Computed values

Crystal & Symmetry & System & Theory & Remark & Result & observed \\
\hline
SrAgAl6 & P4/mmm & - & PBEsol+D3(BJ) & - & N(E) within ~0.2 eV of E_F 0.291 states/eV per atom & - \\
InS & Pnnm & +0.5% biaxial strain in the (100) plane & r2SCAN & - & unit-cell parameter a 4.653 Å; cell length b 10.71 Å; c-axis lattice parameter 3.983 Å; crystallographic density D_x 4.915 g cm⁻³; mean nearest-neighbour (NN) spacing 2.527 Å; minimum first-shell coordination distance d_min of S 2.527 Å & InS (Pnnm): a = 4.443, b = 10.642, c = 3.94 Å (diffraction, on the paper's own axes); unstrained InS (Pnnm): density 5.18 g/cm³ \\
LuSbI6 & C2 & biaxially strained by -1% in the (001) plane & RS-DDH & - & theoretical lowest direct band-gap energy E_dir 3.591 eV & - \\
LiTaIrAl & F-43m & biaxially strained by +1.5% in the (001) plane & r2SCAN & - & min. optical phonon freq. at Γ (imag. as negative) 162.8 cm^-1; one-third of the trace of the high-frequency dielectric tensor 18.69; mean long-wavelength refractive index 4.323 & - \\
Zr2CoSi2 & C2/m & uniaxial [100] strain of -3% & r2SCAN & - & theoretical band-gap energy 0.00 eV & - \\
LuSc3S4F4 & I4mm & biaxially strained by +0.75% in the (110) plane & r2SCAN & doubtful & one-third of the trace of the high-frequency dielectric tensor 6.965; mean long-wavelength refractive index 2.639 & - \\
PtPdAg4 & Pmmm & - & WC & - & N(E) within ~0.2 eV of E_F 0.315 states/eV per atom & - \\
TaMoZn4 & F-43m & - & SevenNet-0 (machine-learned potential) & without LO-TO splitting & highest Γ-point phonon frequency 329 cm^-1 & - \\
ordered Ba0.2Sr0.2Ca0.6O & Cm & - & PBEsol & doubtful & directional harmonic mean hole mass ⟨1/m_h*⟩⁻¹ 0.878 m0 & - \\
PbZn3Te4 & R3m & - & HSE06 & - & V/N 32.8 A^3/atom & - \\
Ta2V3CN4 & P3m1 & - & PBEsol & - & min. optical phonon freq. at Γ (imag. as negative) 112.9 cm^-1; ab-plane electron-phonon resistivity at 300 K 23.18 μΩ cm; phonon resistivity ρ_ph parallel to c at T = 300 K 203.7 μΩ cm; λ_e-ph 0.248; electron mean free path (EMFP) at 300 K 5.881 nm & - \\
ordered Mg0.8Cd0.2Te & R3m & - & PET-MAD-S 1.6 (machine-learned potential) & - & E_f -0.98 eV atom⁻¹ & - \\
Cd2GeSe4 & I-42m & biaxially strained by +0.8% in the (001) plane & PBEsol & without LO-TO splitting & highest Γ-point phonon frequency 277 cm^-1 & - \\
AuAlS2 & Pccm & - & HSE06+D3(BJ) & - & theoretical band-gap energy 2.15 eV & - \\
BeZnTe2 & I-42d & - & SCAN & - & theoretical band-gap energy 2.29 eV & - \\
LiAgIn2SeS3 & P1 & - & HSE12s & - & incompressibility 45 GPa & - \\
CuAl6Si2 & P-62m & - & PBEsol & - & min. optical phonon freq. at Γ (imag. as negative) 121.8 cm^-1; ab-plane electron-phonon resistivity at 300 K 13.05 μΩ cm; phonon resistivity ρ_ph parallel to c at T = 300 K 9.226 μΩ cm; λ_e-ph 0.521; electron mean free path (EMFP) at 300 K 8.995 nm & - \\
NiGaAs & F-43m & - & LDA & - & N(E) within ~0.2 eV of E_F 0.321 states/eV per atom; Fermi velocity averaged over the Fermi surface 7.073 10⁵ m/s & - \\
CsCl-type RhIn & - & - & r2SCAN & - & N(E) within ~0.2 eV of E_F 0.590 states/eV per atom; Fermi velocity averaged over the Fermi surface 4.154 10⁵ m/s & - \\
GaTaO4 & F-43m & - & PBEsol & without LO-TO splitting & highest Γ-point phonon frequency 1039 cm^-1 & - \\
YNiCuZn & R3m & - & RPA@r²SCAN & - & E_f -0.31 eV atom⁻¹ & - \\
NaTaF6 & P42/mcm & - & evGW0@PBEsol & - & theoretical band-gap energy 11.35 eV & - \\
Si5C2Ge3 & R3m & at 4 GPa & LDA & - & N(E) within ~0.2 eV of E_F 0.160 states/eV per atom & - \\
GaAl2B2N5 & R3m & biaxially strained by -1.5% in the (0001) plane & r2SCAN & without LO-TO splitting & highest Γ-point phonon frequency 1208 cm^-1 & - \\